Computed values

Crystal & Symmetry & Functional & Result & expt. \\
\hline
NiSO4 & Cmcm & r2SCAN & average volume per atom 10.6 Å³ per atom & volume = 10.68 Å³/atom (diffraction) \\
LaCrO4F & Pnma & BEEF-vdW & formation energy per atom -2.78 eV atom⁻¹ & - \\